cuprostibite (Cu2Sb) / PBE+rVV10L / density of states within about 0.2 eV of the Fermi level 0.315 states/eV per atom
Nd2CuO4 (space group I4/mmm) / LDA / density of states within about 0.2 eV of the Fermi level 3.008 states/eV per atom / spin polarisation near the Fermi level 97.51 % / largest spin moment on one atom 2.836 μB; vs experiment: ordered moment 1.3 μB (for Nd, roughly, at 0.4 K, by neutron scattering, on a single crystal)
tetragonal Cd4Se3Te (space group No. 123) / LDA / density of states within about 0.2 eV of the Fermi level 0.338 states/eV per atom
HfNiGe2 (space group Pmc21), +1.5% biaxial strain in the (001) plane, other dimensions held / LDA / density of states within about 0.2 eV of the Fermi level 0.581 states/eV per atom
hexagonal Co4InTl (space group No. 187) / PBE / density of states within about 0.2 eV of the Fermi level 1.766 states/eV per atom / spin polarisation near the Fermi level -67.86 % / largest spin moment on one atom 1.470 μB
monoclinic MnO2S2V (space group No. 6), pressurized to 8 GPa / PBEsol / density of states within about 0.2 eV of the Fermi level 0.586 states/eV per atom / spin polarisation near the Fermi level -41.39 % / largest spin moment on one atom 2.192 μB
hexagonal HgI (space group No. 186) / rev-vdW-DF2 (remark: doubtful) / density of states within about 0.2 eV of the Fermi level 0.451 states/eV per atom / mean Fermi velocity 3.277 10⁵ m/s
Na6CS (space group P-6m2) / PBEsol / density of states within about 0.2 eV of the Fermi level 0.226 states/eV per atom
Mo2RuCo (space group P4/mmm), on the lattice of Ta2RuCo / optB86b-vdW / density of states within about 0.2 eV of the Fermi level 1.853 states/eV per atom / mean Fermi velocity 2.326 10⁵ m/s / spin polarisation near the Fermi level -14.88 % / largest spin moment on one atom 1.443 μB
monoclinic Cd3HgPd3Sn (space group No. 6), -1% equibiaxial strain in (100) / PBE / density of states within about 0.2 eV of the Fermi level 0.333 states/eV per atom / mean in-plane stress, positive in tension -1.445 GPa
hcp Au (space group No. 194), [1-100]–[0001] shear strain: +1.8% / PBE / density of states within about 0.2 eV of the Fermi level 0.310 states/eV per atom / mean Fermi velocity 12.76 10⁵ m/s / energy relative to the unstrained cell 0.450 meV/atom / shear stress 0.450 GPa
ZrTiSi2 (space group Cmmm) / BLYP (remark: doubtful: it relaxed to a cell whose proportions differ from the given one's by over 8%) / density of states within about 0.2 eV of the Fermi level 0.554 states/eV per atom
fcc Ag / PBE+D3(BJ) / density of states within about 0.2 eV of the Fermi level 0.265 states/eV per atom / mean Fermi velocity 14.16 10⁵ m/s / shear modulus (Hill average) 34.54 GPa / Young's modulus (Hill average) 93.95 GPa / elastic constant C11 136.1 GPa / elastic constant C12 99.79 GPa; vs experiment: shear modulus 29 GPa (fcc), Young's modulus 76 GPa (fcc), C11 124 GPa (single crystal, 300 K), C12 93.67 GPa (300 K, adiabatic)
D022 TiAl3 (space group I4/mmm) / PBEsol / density of states within about 0.2 eV of the Fermi level 0.437 states/eV per atom / mean Fermi velocity 4.591 10⁵ m/s / shear modulus (Hill average) 92.14 GPa / Young's modulus (Hill average) 216.8 GPa / elastic constant C11 201.7 GPa / elastic constant C12 89.16 GPa; vs experiment: shear modulus 93 GPa (tI8, polycrystal, average of single-crystal constants), Young's modulus 215.7 GPa (tI8, polycrystal, average of single-crystal constants), C11 217.7 GPa (tetragonal, single crystal), C12 57.7 GPa (tetragonal, single crystal)
hcp Li, uniaxial strain ∥ [11-20]: -2% / PBEsol / density of states within about 0.2 eV of the Fermi level 0.488 states/eV per atom / mean Fermi velocity 7.672 10⁵ m/s
tetragonal BaBi4CaPd4 (space group No. 139) / WC / density of states within about 0.2 eV of the Fermi level 0.533 states/eV per atom
tetragonal Au2GeMnS4 (space group No. 121) / PBE / density of states within about 0.2 eV of the Fermi level 0.109 states/eV per atom / spin polarisation near the Fermi level 23.86 % / largest spin moment on one atom 4.494 μB
trigonal Al3CuNiPt (space group No. 156), constrained to the CoNiCuAl3 lattice / PBE / density of states within about 0.2 eV of the Fermi level 0.228 states/eV per atom
LuGa3 (space group Pm-3m), +4.5% uniaxial strain along [111], other dimensions held / WC / density of states within about 0.2 eV of the Fermi level 0.386 states/eV per atom / mean Fermi velocity 7.705 10⁵ m/s
diamond cubic Sn, uniaxial strain ∥ [001]: +1.6% / PBEsol / density of states within about 0.2 eV of the Fermi level 0.070 states/eV per atom / energy relative to the unstrained cell 1.018 meV/atom / uniaxial stress, positive in tension 0.641 GPa
rhombohedral C2NbSc (space group No. 166), -0.5% equibiaxial strain in (0001) / PBEsol / density of states within about 0.2 eV of the Fermi level 0.160 states/eV per atom / mean Fermi velocity 5.402 10⁵ m/s / energy relative to the unstrained cell 0.935 meV/atom / mean in-plane stress, positive in tension -2.588 GPa
hexagonal AlNi3 (space group No. 194) / PBEsol / density of states within about 0.2 eV of the Fermi level 0.989 states/eV per atom / spin polarisation near the Fermi level -39.78 % / largest spin moment on one atom 0.165 μB; vs experiment: AlNi3 (cubic Cu3Au type (L1_2), Pm-3m): ordered moment 0.075 μB (for Ni, magnetisation)
La2Au2GeSn (space group P3m1) / PBE (remark: doubtful) / density of states within about 0.2 eV of the Fermi level 0.158 states/eV per atom
orthorhombic C4NbW3 (space group No. 44), +1.5% equibiaxial strain in (100) / PBE / density of states within about 0.2 eV of the Fermi level 0.392 states/eV per atom / energy relative to the unstrained cell 11.10 meV/atom / mean in-plane stress, positive in tension 10.91 GPa
Ag5CuBi2 (space group Pm) / PBEsol / density of states within about 0.2 eV of the Fermi level 0.325 states/eV per atom
tetragonal CoGa5Lu (space group No. 123), ε = -3% along [001], all other strain components zero / PBEsol / density of states within about 0.2 eV of the Fermi level 0.296 states/eV per atom
InBAs2 (space group P3m1) / LDA / density of states within about 0.2 eV of the Fermi level 0.175 states/eV per atom / mean Fermi velocity 4.216 10⁵ m/s
tetragonal In4SSeTe2 (space group No. 119), +4.5% biaxial (001) strain at constant perpendicular cell length / PBEsol / density of states within about 0.2 eV of the Fermi level 0.439 states/eV per atom / mean in-plane stress, positive in tension 3.922 GPa
tetragonal AgSi2Zr (space group No. 129) / PBEsol / density of states within about 0.2 eV of the Fermi level 0.407 states/eV per atom
cubic CoMo2 (space group No. 225), pressurized to 8 GPa / PBE / density of states within about 0.2 eV of the Fermi level 1.223 states/eV per atom
cubic RhRu3 (space group No. 221), +3% equibiaxial strain in (110) / r2SCAN / density of states within about 0.2 eV of the Fermi level 1.011 states/eV per atom / mean Fermi velocity 5.919 10⁵ m/s / energy relative to the unstrained cell 49.09 meV/atom / mean in-plane stress, positive in tension 18.23 GPa
orthorhombic AsBi3GaIn3 (space group No. 25) / SCAN / density of states within about 0.2 eV of the Fermi level 0.109 states/eV per atom